Calculations on LaHfNO2 (space group Pmma) with DFT (PBEsol) yield a theoretical smallest valence-to-conduction band gap at the same k-point of 1.272 eV. In the lab, LaHfNO2 (Pnma) shows a band gap of 3.35 eV. Calculations on HfZr2TiO8 (space group C222) ((010) in-plane biaxial strain of +1.5%) with DFT (PBEsol) yield a theoretical smallest valence-to-conduction band gap at the same k-point of 2.821 eV. Calculations on Zr3Pt2NiGe3 (space group P3m1) ((11-20) in-plane biaxial strain of +0.5%) with HSE06 hybrid DFT yield a theoretical smallest valence-to-conduction band gap at the same k-point of 1.790 eV, a harmonic mean of the directional hole effective masses of 0.459 m_e, an elastic strain energy of 0.809 meV atom⁻¹ and an average in-plane stress (tensile positive) of 1.389 GPa. With GW (G0W0 from r2SCAN), we obtain for AuCl3 (space group P21/c) (+0.5% biaxial strain in the (001) plane) a theoretical smallest valence-to-conduction band gap at the same k-point of 3.723 eV. Calculations on AgC2N3 (space group Pnma) (at 4 GPa) with HSE06 hybrid DFT yield a theoretical smallest valence-to-conduction band gap at the same k-point of 5.015 eV. Calculations on C9H8ClNO3 (space group P-1) (under 3 GPa pressure) with evGW0@r2SCAN yield a theoretical smallest valence-to-conduction band gap at the same k-point of 5.650 eV. With GW (G0W0 from HSE06), we obtain for ordered Cd0.75Zn0.25Te (space group P-43m) a theoretical smallest valence-to-conduction band gap at the same k-point of 2.031 eV. With GW (G0W0 from r2SCAN), we obtain for C2H2Cl4 (space group P21/c) (under 1.5 GPa pressure) a theoretical smallest valence-to-conduction band gap at the same k-point of 8.222 eV. Calculations on Nb2Co2SiGe (space group P-4m2) (-2.4% uniaxial strain along [001]) with HSE06 hybrid DFT yield a theoretical smallest valence-to-conduction band gap at the same k-point of 1.818 eV, a harmonic mean of the directional hole effective masses of 0.591 m_e, an elastic strain energy of 8.523 meV atom⁻¹ and a uniaxial normal stress (compression negative) of -7.864 GPa. Calculations on Sr4CuAuSb2 (space group P4/mmm) (keeping the Sr4CuAuBi2 lattice) with LDA (VWN) yield a theoretical smallest valence-to-conduction band gap at the same k-point of 0.260 eV. With HSE06 hybrid DFT, we obtain for B2CSe (space group I-42d) a theoretical smallest valence-to-conduction band gap at the same k-point of 1.587 eV and a harmonic mean of the directional hole effective masses of 0.331 m_e. Calculations on tetradymite (Bi2Te2S) with r2SCAN+D3(BJ) yield a theoretical smallest valence-to-conduction band gap at the same k-point of 0.585 eV. Measurements on it find a band gap of 0.22 eV (polycrystal, from the Seebeck coefficient against temperature).